{"compound": "Ta2SnS6", "space_group": "P1", "system": "P1 order", "method": "rVV10", "atomic volume [Å³/atom]": 23.7}
{"compound": "Si4Ge3Sn", "space_group": "Cmm2", "method": "PBEsol", "atomic volume [Å³/atom]": 22.6}
{"compound": "W4Mo3", "space_group": "R-3m", "system": "+1.2% biaxial strain in the (0001) plane", "method": "PBEsol", "atomic volume [Å³/atom]": 15.8}
{"compound": "SrRu2O6", "space_group": "P-31m", "method": "LDA", "atomic volume [Å³/atom]": 13.0}
{"compound": "PbBiTe3", "space_group": "P-31m", "method": "MACE-MPA-0+D3(BJ) (machine-learned potential)", "remark": "doubtful: it relaxed to a cell whose proportions differ from the given one's by over 8%", "atomic volume [Å³/atom]": 35.1}
{"compound": "BaMoSbO6", "space_group": "P-31c", "method": "PET-OMat-S (machine-learned potential)", "atomic volume [Å³/atom]": 16.3}
{"compound": "Ga2AlB2N5", "space_group": "R3m", "system": "at 6 GPa", "method": "r²SCAN", "atomic volume [Å³/atom]": 8.8}
{"compound": "HfNiAl", "space_group": "P-62m", "system": "under uniaxial strain of -3.6% in the [1-100] direction", "method": "CHGNet 0.3.0 (machine-learned potential)", "atomic volume [Å³/atom]": 15.5}
{"compound": "La4Y2C3Se3", "space_group": "C2/m", "method": "HSE06", "atomic volume [Å³/atom]": 23.1}
{"compound": "TiBr2Cl", "space_group": "Ama2", "method": "LDA", "atomic volume [Å³/atom]": 23.2}
{"compound": "Mg3AsCl3", "space_group": "Pm", "method": "PET-OMAD-S (machine-learned potential)", "atomic volume [Å³/atom]": 28.4}
{"compound": "KH2PO3S", "space_group": "Cm", "system": "ε_biax = +1% in the (001) plane", "method": "PET-OMat-S (machine-learned potential)", "atomic volume [Å³/atom]": 15.3, "expt.": "unstrained KH2PO3S (Cm): volume = 14.40 Å³/atom (293 K, diffraction)"}